First-principles data

Formula & Symmetry & Case & Theory & Cell volume per atom [A^3/atom] & experiment \\
\hline
β-zirconium monosilicide & - & (010)-plane biaxial strain: +3% & r2SCAN & 18.5 & unstrained ZrSi (Cmcm): volume = 17.49 Å³/atom (diffraction) \\
Sc2N & P-3m1 & - & r2SCAN+rVV10 & 16.2 & - \\
Cu2TlAlS3Se & P1 & - & vdW-DF-cx & 21.4 & - \\
titanium diarsenide & P6$_{4}$22, No. 181 & - & PET-OMat-S (machine-learned potential) & 16.7 & - \\
HfPdSi & P$\bar{6}$m2, No. 187 & - & PET-OMAD-S (machine-learned potential) & 16.1 & HfPdSi (Pnma): volume = 16.05 Å³/atom (diffraction) \\
SrSbAs$_{2}$ & C2/m, No. 12 & - & vdW-DF2 & 31.7 & - \\
YPdP & P63/mmc & +3% biaxial strain in the (0001) plane & r2SCAN+rVV10 & 19.2 & - \\
Ta$_{3}$Mo$_{5}$ & Cmmm, No. 65 & - & r2SCAN+SOC & 16.4 & - \\
Pb$_{4}$ZnS$_{4}$Te & Imm2, No. 44 & - & LDA & 30.6 & - \\
Al$_{3}$P$_{2}$As & Cm, No. 8 & - & MACE-MPA-0 (machine-learned potential) & 21.5 & - \\
Ag2CuPSe4 & I-4 & - & r2SCAN & 23.3 & - \\
MgZnPbSnS$_{4}$ & P2/m, No. 10 & uniaxially strained by +1.2% along [010] & r2SCAN+rVV10 & 21.0 & - \\
ordered AlP$_{0.25}$As$_{0.75}$ & Pmm2, No. 25 & - & r2SCAN & 22.3 & - \\
AgAuI$_{2}$ & P6$_{3}$/mmc, No. 194 & - & optB86b-vdW & 35.0 & - \\
Ga$_{5}$AlPN$_{5}$ & P3m1, No. 156 & - & PBEsol & 12.4 & - \\
Ag$_{2}$ZnIn & Cmmm, No. 65 & - & MACE-MPA-0 (machine-learned potential) & 18.7 & - \\